At the LDA level, a substitutional O impurity at the N site in TaNbCN (R3m, No. 160) (x_O = 25%) shows a density of states within about 0.4 eV of the Fermi level of 0.324 states/eV per atom.
According to PBEsol, isoferroplatinum (Pt3Fe) (remark: not the ground state; doubtful) has a density of states within about 0.4 eV of the Fermi level of 1.022 states/eV per atom and a spin polarisation near the Fermi level of -33.84 %.
According to PBE, B substituting for N (site 2 of 3) in Hf2Ti4C3N3 (C2) (1 in 9) has a density of states within about 0.4 eV of the Fermi level of 0.290 states/eV per atom.
According to LDA, Sb substituting for Cu in a sheet of SnCuO2 (11.1% Sb) has a density of states within about 0.4 eV of the Fermi level of 0.212 states/eV per atom.
At the r2SCAN level, a neutral In-site vacancy in Au3Ag3In2 (P2, No. 3) (32-atom supercell) (remark: doubtful) shows a density of states within about 0.4 eV of the Fermi level of 0.262 states/eV per atom.
At the PBE level, a substitutional Sn impurity at the Mo site in ordered W0.5Mo0.5N (P6_3/mmc, No. 194) (x_Sn = 12.5%) shows a density of states within about 0.4 eV of the Fermi level of 0.424 states/eV per atom.
According to revPBE, rock-salt NbC has a density of states within about 0.4 eV of the Fermi level of 0.374 states/eV per atom, a shear modulus (Hill average) of 193.2 GPa, a Young's modulus (Hill average) of 476.7 GPa, an elastic constant C11 of 618.8 GPa, an elastic constant C12 of 137.4 GPa and an elastic constant C44 of 166.8 GPa. Measurements on it find a shear modulus of 198 GPa (room-temperature experiment of Brown et al. 1966), a Young's modulus of 580 GPa, a C11 of 620 GPa (rock salt, single crystal), a C12 of 200 GPa (rock salt, single crystal) and a C44 of 150 GPa (rock salt, single crystal).
According to PW91, a neutral Ta vacancy (site 1 of 2) in Ta3Ti2C5 (C2/m) (30-atom cell) has a density of states within about 0.4 eV of the Fermi level of 0.249 states/eV per atom.
At the PBE level, Co2Ge (Pnma, No. 62) shows a density of states within about 0.4 eV of the Fermi level of 1.021 states/eV per atom, a spin polarisation near the Fermi level of -17.11 % and a largest spin moment on one atom of 0.559 μB.
At the rev-vdW-DF2 level, a substitutional Ga impurity at the Si site (next to 2 Nb, 6 Si and 4 Ta) in ordered Nb0.5Ta0.5Si (Pmm2, No. 25) (x_Ga = 12.5%) shows a density of states within about 0.4 eV of the Fermi level of 0.446 states/eV per atom.
At the LDA level, Mo3ReS8 (Pmm2) shows a density of states within about 0.4 eV of the Fermi level of 0.280 states/eV per atom.
According to r2SCAN, a substitutional Zn impurity at the Co site in Mo2Co2Ni (I4/mmm, No. 139) (1 in every 10 substituted) has a density of states within about 0.4 eV of the Fermi level of 0.803 states/eV per atom, a spin polarisation near the Fermi level of -32.82 %, a net spin moment of the cell of 18.74 μB and a largest spin moment on one atom of 1.775 μB.